DFT results

r²SCAN+rVV10 with HSE06 band edges gives the tellurium self-interstitial in In2SeTe2 (space group Cc) a no. of unpaired electrons for defect charge +2 of 0.00, a no. of unpaired electrons for defect charge +1 of 1 and a no. of unpaired electrons for defect charge 0 of 0.00.

r2SCAN predicts that S migration by the interstitial mechanism in AlN (space group P63mc) (wurtzite, charge -2) (remark: r2SCAN's barrier changed by +0.35 eV from the smaller supercell to the larger, so it may not be converged in the cell's size) has a ΔE_m for migration in the (0 0 1) plane of 1.05 eV and an E_m (3D, upper bound) of 1.68 eV.

r2SCAN predicts that S2SnTa (space group P6_3/mmc) has a computed E_gap with SO coupling of 0.00 eV. As measured, it has a band gap of 0 eV (a metal, no gap).

HSE06 predicts that a (010)-oriented surface of Al2Br7K (space group P2_1/c) (outermost layer 2 Br, subsurface KBr2, from the bulk band edges) has an EA of 2.44 eV.

r²SCAN+rVV10 with HSE06 band edges gives a tellurium-site vacancy in ordered Cd0.25Zn0.75Te (space group P-43m) (optimal growth conditions for forming the defect) an E_form at the VBM (q = +2) of 0.60 eV, an E_form at the VBM (q = +1) of 1.71 eV, an E_form at the VBM (q = 0) of 2.07 eV, an E_form at the VBM (q = -1) of 3.71 eV, an E_form at the VBM (q = -2) of 5.12 eV and an E_form at the VBM (q = -3) of 7.70 eV.

HSE06 predicts that a (10-12)-oriented surface of As2O6Sr (space group P6_3/mcm) (outermost layer 2 O, subsurface As, from the bulk band edges) has a valence band maximum below the vacuum level of 8.76 eV.

r²SCAN with HSE06 band edges gives sulfur on the boron site in BCu2GaS4 (space group I-4) a zero-phonon line for hole capture in charge state -2 of 1.55 eV, a lattice reorganization energy λ (h⁺ capture, initial q = -2) of 0.13 eV, a PL peak position for radiative hole capture by the -2 charge state of 1.42 eV and an emission FWHM at room temperature for hole capture in charge state -2 of 0.20 eV.

r²SCAN+rVV10 gives a (0001)-oriented surface of Bi2CaO4 (space group R-3m) (outermost layer Bi, subsurface O) a surface relaxation Δz of the outer Bi atoms (relative to the slab center, outward positive) of 0.00 Å.

r²SCAN+U predicts that a (10-11)-oriented surface of CrO6ScSr3 (space group R-3c) (outermost layer half a layer of Cr, subsurface O) has a surface energy of 1.75 J/m^2.

HSE06 predicts that the (10-10) surface of Nd3MnAlS7 (space group P63) (ending in half a plane of Mn over 2 S, from the bulk band edges) (remark: 4f levels left out) has an EA of 2.57 eV.

r2SCAN predicts that a (11-22)-oriented surface of HHoSe (space group P-6m2) (outermost layer HHoSe, subsurface HHoSe) has a surface relaxation Δz of the outer H atoms (relative to the slab center, outward positive) of -0.06 Å, a surface relaxation Δz of the outer Ho atoms (relative to the slab center, outward positive) of -0.23 Å and a surface relaxation Δz of the outer Se atoms (relative to the slab center, outward positive) of 0.09 Å.

HSE06 gives a lanthanum-for-barium substitution in Ba2GaGeN (space group P2_1/m) (atomic position 2e: 0.2, 0.25, 0.96) a donor level (+/0) above E_v of 0.38 eV and a donor level (+/0) below E_c of 0.00 eV.

HSE06 predicts that a chlorine-for-sulfur substitution in P2S7 (space group P2_1/c) (atomic position 4e: 0.45, 0.1, 0.62) (remark: further charges may be stable) has a transition level (+/-) above E_v of 1.80 eV and a transition level (+/-) below E_c of 1.16 eV.

r²SCAN+rVV10 gives a self-trapped hole in Ge4Se3S (space group P-1) (remark: no self-trapped carrier was found) an E_trap of 0.00 eV.

r²SCAN+rVV10 gives a (001)-oriented surface of BiInSe2 (space group C2/m) (outermost layer half a layer of In, subsurface Se) a surface energy of 0.47 J/m^2.

r2SCAN predicts that a (110)-oriented surface of CdCsLiO7P2 (space group Pmc2_1) (outermost layer 2 Cs, subsurface O) has a surface energy of 0.47 J/m^2.